{"compound": "triclinic C₇H₁₂ClNO₆", "space_group": "No. 2", "method": "r2SCAN+rVV10", "average Bader volume of C [Å3]": 8.8, "average Bader volume of H [Å3]": 2.7, "average Bader volume of O [Å3]": 17.0, "average Bader volume of N [Å3]": 13.0, "average Bader volume of Cl [Å3]": 30.1}
{"compound": "triclinic C₁₆H₁₉BrO₃S", "space_group": "No. 2", "method": "r2SCAN+rVV10", "occupation n_3p per S atom": 1.6, "S 3p-band center vs. VBM (occupied states) [eV]": -7.15, "occupation n_4p per Br atom": 5.0, "Br 4p-band center vs. VBM (occupied states) [eV]": -2.50}
{"compound": "Ta3V2B6", "space_group": "Cmmm", "method": "r²SCAN", "V/N [Å³ per atom]": 9.9}
{"compound": "CsTl2AcCl6", "space_group": "R3", "method": "r2SCAN+rVV10", "⟨q_Bader⟩(Cs) [e]": 0.88, "⟨q_Bader⟩(Tl) [e]": 0.75, "⟨q_Bader⟩(Ac) [e]": 2.25, "⟨q_Bader⟩(Cl) [e]": -0.77}
{"compound": "orthorhombic V₃Nb₃B₄", "space_group": "No. 38", "method": "r²SCAN", "formation energy from the elements [eV atom⁻¹]": -0.75}
{"compound": "tetragonal Rh₂Ni₂AsP", "space_group": "No. 99", "method": "r²SCAN", "occupation n_4p per As atom": 3.6, "normalized first moment of the occupied As 4p projected density of states about E_F [eV]": -5.64, "occupation n_3p per P atom": 3.5, "normalized first moment of the occupied P 3p projected density of states about E_F [eV]": -5.98}
{"compound": "monoclinic CrCeSr₂O₆", "space_group": "No. 14", "method": "r2SCAN+U", "formation energy from the elements [eV atom⁻¹]": -3.02}
{"compound": "Ca2PdAu6", "space_group": "P-3m1", "method": "r²SCAN", "plasma energy ħω_p [eV]": 4.34, "rms band velocity at the Fermi level [×10⁵ m/s]": 7.22, "resistivity–mean free path product (ρλ) [×10⁻¹⁶ Ω m²]": 20.5, "lowest free-carrier plasma energy [eV]": 4.28, "maximum plasma frequency [eV]": 4.38, "ρλ product along the best axis [×10⁻¹⁶ Ω m²]": 18.8}
{"compound": "trigonal KInB₂F₈", "space_group": "No. 147", "method": "r2SCAN with spin–orbit coupling", "valence-band spin splitting [meV]": 0.00, "valence-band spin-splitting constant [eV Å]": 0.00, "CB spin splitting [meV]": 0.00, "coefficient α of the linear-in-k spin splitting in the conduction band [eV Å]": 0.00}
{"compound": "monoclinic In₂CdCl₂F₂", "space_group": "No. 12", "method": "r2SCAN+rVV10", "average Bader volume of Cd [Å3]": 14.9, "average Bader volume of In [Å3]": 29.3, "average Bader volume of Cl [Å3]": 29.1, "average Bader volume of F [Å3]": 13.8}
{"compound": "monoclinic Ge₂SiF₈", "space_group": "No. 12", "method": "HSE06", "calculated lowest direct bandgap [eV]": 6.14, "bandgap calculated with spin–orbit coupling (SOC) [eV]": 6.12}
{"compound": "YMnW2O8", "space_group": "P1", "method": "r2SCAN+U", "B/G ratio": 2.39, "v_l [km/s]": 4.72, "S-wave velocity V_S [km/s]": 2.45, "average sound velocity [km/s]": 2.74, "Debye temp. [K]": 351, "κ_min [W/(m·K)]": 0.99}
{"compound": "monoclinic Ag₃Mg₇", "space_group": "No. 12", "method": "r²SCAN", "formation energy from the elements [eV atom⁻¹]": -0.13}
{"compound": "monoclinic Co₂Na₃SbO₆", "space_group": "No. 12", "expt.": "ordered moment 1.79 μB (for Co, 1.5 K, neutron powder diffraction)", "method": "r2SCAN+U", "Co magnetic moment [μ_B]": 2.62}
{"compound": "Y2Pd2Si", "space_group": "C2/c", "method": "r²SCAN", "calculated E_gap [eV]": 0.00}
{"compound": "monoclinic CrCuRbTe₂Se", "space_group": "No. 11", "method": "r2SCAN+rVV10", "D(E_F) with spin-orbit interaction [per eV per atom]": 0.31}